{"compound": "ordered Ga0.25Sc0.75N", "space_group": "P-43m", "method": "GGA-PBE", "average volume per atom [Å³ per atom]": 14}
{"compound": "YScAl2N4", "space_group": "Pmm2", "system": "Pmm2 order with 62% unlike pairs", "method": "GGA-PBEsol", "average volume per atom [Å³ per atom]": 11}
{"compound": "Ag2GeO3", "space_group": "Cmc21", "method": "MACE-MPA-0 (machine-learned potential)", "average volume per atom [Å³ per atom]": 15}
{"compound": "C14 Laves phase Fe2Ti", "space_group": "P6_3/mmc", "system": "+2% uniaxial strain along [11-20]", "method": "MACE-MPA-0 (machine-learned potential)", "average volume per atom [Å³ per atom]": 13, "experiment": "unstrained Fe2Ti (P63/mmc): volume = 13.00 Å³/atom (diffraction)"}